Simulation summary

crystal & space group & system & theory & remark & result & experiment \\
\hline
β-SiC & - & - & PBEsol, with HSE06's band energies & not converged & momentum relaxation time of holes 72 fs; hole mobility from full matrix elements, along the best axis 170 cm²/(V s); weighted hole mobility, the mobility times the density-of-states mass to the power 3/2 810 cm²/(V s); ambipolar mobility 318 cm²/(V s) & - \\
B2S3 & Cmc21 & - & r2SCAN with the gap of HSE06, with independent particles & - & highest principal long-wave refractive index 2.59; energy of the single oscillator that stands for its dispersion 5.6 eV & - \\
BiCuVO5 & P2_12_12_1, orthorhombic & - & DFT-r2SCAN & the magnetic order is undecided & largest atomic moment 0.66 μB; magnetisation 0.11 T; lead of parallel spins over the best other order 0.0 meV per magnetic atom & - \\
KCu3O2 & P-3m1, trigonal & - & DFT-HSE06 & - & calculated band gap 2.73 eV & - \\
ZnGeN2 & I-42d, tetragonal & - & DFT-HSE06 & - & calculated least direct gap 3.00 eV; calculated band gap with spin-orbit coupling 3.00 eV & ZnGeN2 (Pna21): band gap = 3.2 eV; ZnGeN2 (orthorhombic, Pna21): band gap = 3.3 eV (direct) \\
MnAlSi & I4mm, tetragonal & - & DFT-r2SCAN & - & net moment 0.00 μB/atom & - \\
BaThO3 & Pnma, orthorhombic & - & DFT-r2SCAN & - & shear modulus 52 GPa; Young's modulus 136 GPa & - \\
Li2TaNbRh2In2 & I-42d, tetragonal & - & HSEsol & - & volume 15.1 Å³/atom & - \\
MnGeO4 & Cmmm & pair: Ge Mn & a learned potential & - & cost of the cheapest exchange of two atoms by a learned potential, in cells that it relaxed and DFT didn't 0.01 eV; height of the lowest other order in the smallest cells, or in any if it lies clearly below the crystal, by a learned potential, in cells that it relaxed and DFT didn't -9 meV per atom & - \\
CaAs2O6 & P-31m & - & DFT-r2SCAN & - & mean linear thermal expansion at 300 K in the full quasi-harmonic approximation by r2SCAN 6.2 10⁻⁶/K; share of the positive part of the expansion at 300 K that modes with a negative Grüneisen parameter cancel, by r2SCAN 2 %; ratio of the lattice thermal conductivity to the linear expansion at 300 K in r2SCAN 2.83 MW/m & - \\
RbCrV3O8 & Cm, monoclinic & temperature: 300 & DFT-HSE06 & without scattering by spins, k-mesh untested & lattice thermal conductivity in its best direction at 300 K by the Boltzmann equation in HSE06 13.81 W/(m K); mean lattice thermal conductivity with one isotope of each element at 300 K by the Boltzmann equation in HSE06 7.80 W/(m K); lattice thermal conductivity along a at 300 K by the Boltzmann equation in HSE06 4.61 W/(m K); lattice thermal conductivity along b at 300 K by the Boltzmann equation in HSE06 13.81 W/(m K); lattice thermal conductivity along c at 300 K by the Boltzmann equation in HSE06 4.84 W/(m K) & - \\
MoS2(0001) slab & P6_3/mmc, hexagonal & - & r2SCAN+rVV10 & - & ionization energy 5.71 eV & MoS2 (2H monolayer, P63/mmc): ionisation energy = 6.02 eV (monolayer, UPS) \\
NaBi2CuTe4 & R3m, rhombohedral & - & r2SCANh & - & calculated least direct gap 1.13 eV; density 6.73 g/cm³; energy above competing phases 34 meV/atom & - \\
MgCdZr8N12 & P2/m, monoclinic & - & DFT-r2SCAN & - & calculated band gap 1.17 eV & - \\
LiIn2Ga4 & Fmmm, orthorhombic & - & DFT-r2SCAN & - & density 5.94 g/cm³; energy above competing phases 89 meV/atom; cohesive energy 2.59 eV/atom; states at Fermi level 0.28 per eV per atom & - \\
ReTeS & F-43m, cubic & - & r2SCAN+rVV10 & - & bulk modulus 86 GPa & - \\
Tl2Mo4O13 & P31c, trigonal & - & r2SCAN+U & - & volume 17.5 Å³/atom & - \\
K3CuO2 & P41212 & temperature: 300 & r2SCAN+U & - & lattice thermal conductivity in its best direction at 300 K by the Boltzmann equation in r2SCAN+U 0.97 W/(m K); mean lattice thermal conductivity with one isotope of each element at 300 K by the Boltzmann equation in r2SCAN+U 0.89 W/(m K); share of the heat-carrying phonons' scattering that is by four-phonon collisions at 300 K by the Boltzmann equation in r2SCAN+U 14.0 %; free path beyond which half of the heat is carried at 300 K by the Boltzmann equation in r2SCAN+U 11.5 nm; lattice thermal conductivity along a at 300 K by the Boltzmann equation in r2SCAN+U 0.97 W/(m K); lattice thermal conductivity along b at 300 K by the Boltzmann equation in r2SCAN+U 0.97 W/(m K) & - \\
Li3InSn2(110) slab & Cmcm, orthorhombic & - & r2SCAN+rVV10 & - & work function 3.57 eV & - \\
KZr2SbSe6 & P-31m, trigonal & - & DFT-r2SCAN & - & density 4.22 g/cm³; energy above competing phases -15 meV/atom; cohesive energy 4.29 eV/atom & - \\
Nb2Se & P4/nmm, tetragonal & - & DFT-r2SCAN & - & net moment 0.00 μB/atom & - \\
CoFeO3(121) slab & Pnma, orthorhombic & - & r2SCAN+U & - & surface energy 1.46 J/m2 & - \\
Hf2CBr2 & P-3m1, trigonal & - & r2SCAN+D4 & - & volume 19.7 Å³/atom & - \\
Sc3Pd7Au2 & P4/mmm, tetragonal & - & r2SCAN+rVV10 & - & volume 15.8 Å³/atom & - \\